DFT results

tetragonal Si3GeSn2 (I-4m2, tetragonal)
functional: PW91
calculated bandgap energy: 0.3 eV

orthorhombic germanium selenide, ultrathin sheet, 1L nanosheet
functional: HSE06@PBE
calculated bandgap energy: 1.6 eV
measured: GeSe (Pnma): band gap 1.26 eV (nanostructure, 4 layers, diffuse reflectance)

ZnO (zinc oxide), (10-10)-oriented surface, thickness t = 14.2 Å
functional: HSE06@PBE
calculated bandgap energy: 2.4 eV
measured: bulk ZnO (P63mc): band gap 3.34 eV

monoclinic HfTiO4 (hafnium titanate) (P2/c, monoclinic)
functional: PBE0
calculated bandgap energy: 5.1 eV
measured: HfTiO4 (orthorhombic, Pbcn): optical gap 3.42 eV (film, annealed, indirect allowed transition, XPS Hf:Ti 0.38:0.62, optical absorption)

tetragonal LiO4I (I41/a, tetragonal), ultrathin sheet, 1L nanosheet
functional: HSE06@PBE
calculated bandgap energy: 4.7 eV

hexagonal MoSeTe (P63mc, hexagonal), ultrathin sheet, 1L nanosheet
functional: HSE06@PBE
calculated bandgap energy: 1.8 eV

monoclinic LiGaCl4 (lithium tetrachlorogallate) (C2/m, monoclinic), ultrathin sheet, 2 layers thick
functional: HSE06@PBE
calculated bandgap energy: 4.5 eV

InAs, (110) film, about 13 Å thick
functional: PBE0@PBE
calculated bandgap energy: 1.5 eV

MgPb (R-3m), (11-20) surface, 8.9 Å film
functional: DFT (LDA)
calculated bandgap energy: 0.0 eV

CdI2-type H2ZnO2, ultrathin sheet, 4 layers thick
functional: HSE06@PBE
calculated bandgap energy: 4.2 eV

monoclinic WMo3SeTe7 (Pm, monoclinic), ultrathin sheet, 2 layers thick
functional: vdW-DF-cx
calculated bandgap energy: 0.0 eV

trigonal Cu2GaAlO4 (P-3m1, trigonal), (11-20)-oriented surface, thickness t = 7.3 Å
functional: DFT (PBE)
calculated bandgap energy: 0.8 eV
measured: bulk CuAl0.5Ga0.5O2 (alloy, R-3m): band gap 2.84 eV (optical absorption)